Computed values

Ga3Al2N2Sb2P (space group Cm)
functional: PET-OMat-S (machine-learned potential)
Hill-averaged shear modulus G_H: 39.91 GPa
VRH Young's modulus: 102.6 GPa
highest Γ-point phonon frequency of the simulation cell: 643.9 1/cm
E_mix (ref. Ga3Al2N2P3 and Ga3Al2N2Sb3, both Cm): 32.68 meV atom⁻¹
Poisson's ratio ν_H in the Hill approximation: 0.285
polycrystalline longitudinal elastic wave velocity v_l: 5.194 km/s

K2MgZrSe3S (space group Pm)
functional: DFT-r2SCAN
Hill-averaged shear modulus G_H: 26.70 GPa
VRH Young's modulus: 66.72 GPa
E_mix (ref. K2MgZrS4 and K2MgZrSe4, both P2/m): 1.396 meV atom⁻¹
Poisson's ratio ν_H in the Hill approximation: 0.249
polycrystalline longitudinal elastic wave velocity v_l: 4.603 km/s
S-wave velocity of the polycrystalline material: 2.660 km/s

Zr4SeS7 (space group R3m)
functional: DFT-PBEsol
Hill-averaged shear modulus G_H: 27.90 GPa
VRH Young's modulus: 68.43 GPa
highest Γ-point phonon frequency of the simulation cell: 325.8 1/cm
E_mix (ref. ZrS2 and ZrSe2, both Fd-3m): 0.034 meV atom⁻¹
Poisson's ratio ν_H in the Hill approximation: 0.226
polycrystalline longitudinal elastic wave velocity v_l: 4.422 km/s

Mg3WO6 (space group R-3)
functional: PET-OMat-S (machine-learned potential)
Hill-averaged shear modulus G_H: 64.02 GPa
VRH Young's modulus: 164.8 GPa
elastic modulus C11: 225.4 GPa
elastic modulus C12: 90.17 GPa
elastic modulus C13: 85.72 GPa
elastic modulus C33: 190.4 GPa

YSc3CNS2 (space group C2/m)
functional: PET-OMat-S (machine-learned potential)
Hill-averaged shear modulus G_H: 84.74 GPa
VRH Young's modulus: 206.3 GPa
highest Γ-point phonon frequency of the simulation cell: 560.6 1/cm
E_mix (ref. Y4CNS2 and Sc4CNS2, both P2/m): 35.92 meV atom⁻¹
Poisson's ratio ν_H in the Hill approximation: 0.217
polycrystalline longitudinal elastic wave velocity v_l: 7.547 km/s

Co2NiCu (space group I-4m2)
functional: MACE-MPA-0 (machine-learned potential)
Hill-averaged shear modulus G_H: 93.38 GPa
VRH Young's modulus: 239.9 GPa
elastic modulus C11: 265.4 GPa
elastic modulus C12: 136.9 GPa
elastic modulus C13: 151.1 GPa
elastic modulus C33: 260.3 GPa

V10Co (space group C2/m)
functional: MEAM (force field)
Hill-averaged shear modulus G_H: 53.12 GPa
VRH Young's modulus: 143.4 GPa
Poisson's ratio ν_H in the Hill approximation: 0.349
polycrystalline longitudinal elastic wave velocity v_l: 5.996 km/s
S-wave velocity of the polycrystalline material: 2.885 km/s
Θ_D (elastic): 406.1 K

zinc-blende InSb (space group F-43m)
functional: DFT-r2SCAN
Hill-averaged shear modulus G_H: 21.76 GPa
VRH Young's modulus: 55.79 GPa
elastic modulus C11: 62.19 GPa
elastic modulus C12: 32.88 GPa
elastic modulus C44: 28.37 GPa
Poisson's ratio ν_H in the Hill approximation: 0.282
measured: shear modulus = 23 GPa (isotropic average), Young's modulus = 61.9 GPa (zincblende, isotropic polycrystal average), C11 = 67.2 GPa (ZnS type, single crystal, adiabatic), C12 = 36.5 GPa (single crystal, 298 K, adiabatic), C44 = 30.2 GPa (ZnS type, single crystal, adiabatic), Poisson's ratio = 0.298 (isotropic average of measured elastic constants)

Ga5NPAs3 (space group Cm)
functional: DFT-PBEsol
Hill-averaged shear modulus G_H: 49.40 GPa
VRH Young's modulus: 123.7 GPa
Poisson's ratio ν_H in the Hill approximation: 0.252
empirically estimated Vickers hardness: 7.460 GPa
polycrystalline longitudinal elastic wave velocity v_l: 5.306 km/s
S-wave velocity of the polycrystalline material: 3.056 km/s

CsK2Br3 (space group I4/mmm)
functional: DFT-HSE06
Hill-averaged shear modulus G_H: 6.48 GPa
VRH Young's modulus: 16.58 GPa
elastic modulus C11: 20.52 GPa
elastic modulus C12: 12.27 GPa
elastic modulus C13: 4.61 GPa
elastic modulus C33: 28.35 GPa

Sc8CdAg3 (space group C2/m)
functional: MACE-MPA-0 (machine-learned potential)
Hill-averaged shear modulus G_H: 26.45 GPa
VRH Young's modulus: 68.23 GPa
highest Γ-point phonon frequency of the simulation cell: 187.8 1/cm
E_mix (ref. Sc2Cd and Sc2Ag, both I4/mmm): 6.070 meV atom⁻¹
Poisson's ratio ν_H in the Hill approximation: 0.290
polycrystalline longitudinal elastic wave velocity v_l: 4.286 km/s

YAgS2 (space group P2/m)
functional: SevenNet-0 (machine-learned potential)
Hill-averaged shear modulus G_H: 14.45 GPa
VRH Young's modulus: 39.46 GPa
Poisson's ratio ν_H in the Hill approximation: 0.365
polycrystalline longitudinal elastic wave velocity v_l: 3.868 km/s
S-wave velocity of the polycrystalline material: 1.783 km/s
Θ_D (elastic): 207.8 K